First-principles data

* orthorhombic Zr3Hf2SiCN3 (Imm2): DFT (PBEsol) computed band gap 0.0 eV
* Tl2ClBr (R-3m): HSE06 hybrid DFT computed band gap 2.7 eV
* orthorhombic Al4GaAs5 (Imm2): HSE06@PBE computed band gap 2.1 eV
* orthorhombic WTaS4 (Pmma): optB88-vdW computed band gap 0.0 eV
* InB2P3 (Imm2), (100) surface, 6.8 Å film: PBEsol+D3(BJ) computed band gap 0.6 eV
* Nb3CN2 (P6322): DFT (PBE) computed band gap 0.0 eV
* monoclinic W2SSe3 (C2/m): HSE06@PBE computed band gap 1.4 eV
* hexagonal tungstic oxide(11-20) surface (P6/mmm), 12.3 Å film: DFT (PBE) computed band gap 0.7 eV; vs experiment: WO3 (P6/mmm): band gap 2.81 eV (nanostructure, UV-vis diffuse reflectance)
* Pb4SnSe5 (I4/mmm), (100) surface, 8.6 Å film: HSE06 hybrid DFT computed band gap 1.2 eV
* YInH6O6 (P-6): r2SCAN meta-GGA computed band gap 3.7 eV
* cubic Rh2LiAs(110) surface (Fm-3m), 10.3 Å film: BLYP computed band gap 0.0 eV
* naquite (iron monosilicide): AM05 (remark: doubtful: the gap is so narrow that the bands may be crossed or inverted) computed band gap 0.1 eV; vs experiment: band gap 0.06 eV (electrical transport)
* tetragonal Ga3Al5N8 (P-4): HSE06@PBE computed band gap 4.3 eV
* titania, thin (001)-oriented layer, about 9 Å thick: HSE06 hybrid DFT computed band gap 4.2 eV
* BiClF2 (P4/mmm): r2SCAN meta-GGA computed band gap 2.0 eV
* hexagonal Mg4AsCl5 (P-62m): DFT-LDA computed band gap 2.5 eV
* rhombohedral Ti2CN(11-20) surface (R-3m), 9.0 Å film: DFT (PBEsol) computed band gap 0.0 eV
* wurtzite zinc(II) selenide(10-10) surface, 6.9 Å film: DFT (PBEsol) computed band gap 1.8 eV; vs experiment: bulk ZnSe (wurtzite, P63mc): band gap 2.8 eV (0 K, direct)
* In3Ga2AlN6 (P3m1): HSE06 hybrid DFT computed band gap 1.3 eV
* InAlN2 (Pna21), (100) surface, 8.6 Å film: HSE06@PBE computed band gap 2.0 eV; vs experiment: Al0.5In0.5N (alloy, wurtzite, P63mc): optical gap 2.56 eV (film, sputtered on sapphire, degenerate n-type 10^20-10^21 cm-3, Burstein-Moss shifted)
* trigonal Sn3ZrSe8 (P-3m1), 2D sheet, 2 layers: HSE06 hybrid DFT computed band gap 1.0 eV
* wurtzite cadmium(II) sulfide(11-20) surface (P63mc), 8.2 Å film: DFT (PBEsol) computed band gap 1.9 eV; vs experiment: bulk CdS (P63mc): band gap 2.4 eV (bulk)
* tetragonal Pb4TeSSe2(110) surface (P4mm), 9.2 Å film: HSE06 hybrid DFT computed band gap 1.0 eV
* monoclinic Al3ScN4 (Cm): r²SCAN0 computed band gap 6.1 eV
* HfSnS4 (Imma), (110) surface, 5.1 Å film: HSE06@PBE computed band gap 2.1 eV
* tetragonal TiZr3O8 (I-42m): PBE0 computed band gap 5.9 eV
* rhombohedral Mg5Ge (R32): DFT (PBE) computed band gap 0.0 eV
* In2PSb, thin (11-20)-oriented layer, about 9 Å thick ({110} on the underlying cubic axes), with As for the outermost Sb: HSE06 hybrid DFT computed band gap 1.4 eV
* TiGeSb, thin (100)-oriented layer, about 7 Å thick: DFT (PBEsol) computed band gap 0.0 eV
* tetragonal MoGeSi(110) surface (I4mm), 4.6 Å film: revPBE computed band gap 0.0 eV
* trigonal GaScN2(11-20) surface (P3m1), 5.0 Å film: HSE03 computed band gap 2.3 eV
* Hf3Ge2 (P4/mbm), (100) surface, 10.8 Å film: r2SCAN meta-GGA computed band gap 0.0 eV; vs experiment: bulk Hf3Ge2 (P4/mbm): band gap 0 eV (metallic, no gap)